Simulation summary

TiRu3Ta2 [P-3m1] by MACE-MPA-0 (machine-learned potential) => volume 15.4 Å^3/atom
rutile germania, starting from orthorhombic Pnnm by LDA => volume 9.1 Å^3/atom; vs experiment: volume = 9.21 Å³/atom (diffraction)
TiWRhCu [P4mm] by PET-OMAD-S (machine-learned potential) => volume 14.1 Å^3/atom
1T-LiTiSe2 by LDA+U => volume 17.6 Å^3/atom